{"compound": "Mg₃ZnI₈", "space_group": "P3̄m1", "method": "PET-MAD-S 1.6+D3(BJ) (machine-learned potential)", "formation energy per atom [eV per atom]": -1.32}
{"compound": "Heusler Co₂MnGa", "space_group": "Fm3̄m", "method": "PBE", "remark": "doubtful", "formation energy per atom [eV per atom]": -0.20, "expt.": "formation enthalpy -120 kJ/mol, or -0.312 eV/atom (powder, 298 K, high-temperature direct synthesis calorimetry)"}
{"compound": "β-SbO₂", "space_group": "C2/c", "method": "r²SCAN", "remark": "doubtful: it includes the strain energy of another functional's geometry", "formation energy per atom [eV per atom]": -1.57, "expt.": "Sb2O4 (cervantite, Pna21): formation enthalpy -907.5 kJ/mol, or -1.568 eV/atom (298.15 K)"}
{"compound": "MoWSi4", "space_group": "Cmmm", "method": "SCAN", "remark": "doubtful: it includes the strain energy of another functional's geometry", "formation energy per atom [eV per atom]": -0.36}
{"compound": "Sn₃Ge₃P₈", "space_group": "P6̄", "method": "PBEsol", "remark": "doubtful", "formation energy per atom [eV per atom]": 0.13}
{"compound": "WS2", "space_group": "P63/mmc", "system": "sheet, 1 layer", "method": "MS2", "remark": "doubtful: it includes the strain energy of another functional's geometry", "formation energy per atom [eV per atom]": -0.85}
{"compound": "NaLiNb₂O₆", "space_group": "R3", "method": "PBEsol", "formation energy per atom [eV per atom]": -2.60}
{"compound": "Si₆CSn₅", "space_group": "Cm", "method": "PBEsol", "remark": "doubtful: it includes the strain energy of another functional's geometry", "formation energy per atom [eV per atom]": 0.26}